Calculated properties

crystal, space group, case, experimental value, method, remark, calculated bandgap energy [eV]
BaNiO₂, Cmcm, "+2.4% biaxial strain in the (100) plane, other dimensions held", -, DFT (r2SCAN), -, 1.0
Ag₃NbSeTe₃, Ima2, -, -, hybrid DFT (HSE06), -, 1.8
Co₂CuIn₄, C2/m, on the lattice of Co2CuAl4, -, hybrid DFT (HSE06), -, 0.0
AgCuBrI, P3m1, -, -, QSGW, -, 3.0
GaAl₄BP₆, Cm, +1% uniaxial strain along [010], -, optB88-vdW, -, 1.1
Ge6SnTe8, R-3, +2.25% shear strain between [11-20] and [0001], -, hybrid DFT (HSE06), -, 0.2
LuCu₂As₂, P3̄m1, -, -, HSEsol, -, 0.0
Sn₃WN₆, Cmc2₁, -, -, hybrid DFT (HSE06), -, 1.6
BaYNaSe₃, Cmcm, on the lattice of BaYAgSe3, -, evGW0@r2SCAN, -, 2.9
C₁₀H₁₈Br₂N₄S₂Sn, P1̄, at 6 GPa, -, HSE06+D3(BJ), -, 4.4
Pt₇Ni, Fm3̄m, -1% uniaxial strain along [111], -, hybrid DFT (HSE06), -, 0.0
CSi₅, C222, +4.5% biaxial strain in the (010) plane, -, M05-2X, -, 2.3
La₂Fe₂CoPtB₄, C222, -, -, hybrid DFT (HSE06), -, 0.0
LuCu6N8, Fm-3m, on the lattice of LuCu6O8, -, hybrid DFT (HSE06), -, 0.0
CrRuP, Pnma, at 7.5 GPa, -, DFT (r2SCAN), doubtful: the gap is so narrow that the bands may be crossed or inverted, 0.1
ordered Hg₀.₂₅Zn₀.₇₅S, Amm2, Imm2 order, -, mTASK, -, 2.4
Mg₂MnSe₃, Imm2, at 2 GPa, -, hybrid DFT (HSE06), -, 2.9
TaWZr₂S₈, P3m1, -, -, r2SCAN+D3(BJ), -, 0.0
Ca₂In, P6̄2m, -, -, hybrid DFT (HSE06), -, 0.0
Ba₂BiNbO₆, I4/m, -, "Ba2BiNbO6 (double perovskite, R-3): band gap = 2.8 eV (film, 300 K, UV-vis-NIR absorption)", hybrid DFT (HSE06), -, 3.3
Ti₅Al, P6̄2m, -, -, DFT-LDA, -, 0.0
TaNbV₂O₆, R3, spins alternating (0001) planes, -, hybrid DFT (HSE06), -, 1.1
Al₂SSeTe, P1, -, -, DFT-LDA, -, 1.1
ZrPt2Mg, P42/mmc, -, -, hybrid DFT (HSE06), -, 0.0
Ni₃Ga, I4/mmm, "+1.5% uniaxial strain along [110], other dimensions held", "unstrained Ni3Ga (Cu3Au type, Pm-3m): band gap = 0 eV (a metal, no gap)", hybrid DFT (HSE06), -, 0.0
Ba₂ZnO₃, Immm, -1% uniaxial strain along [100], -, hybrid DFT (HSE06), -, 2.2
RuCo₃GeSi₃, R3, -, -, DFT-LDA, -, 0.0
V₃B₄, Immm, at 6 GPa, -, DFT (r2SCAN), -, 0.0
BaTiSn2O6, P4mm, on the lattice of BaZrSn2O6, -, hybrid DFT (HSE06), -, 2.9
CrFeRhGe, F4̄3m, -, -, DFT (PBEsol), -, 0.0
BiTeF, P3m1, -, -, r2SCANh, -, 1.7
Tl₄MnSnF₁₂, R3̄m, at 2 GPa, -, DFT (r2SCAN), -, 2.4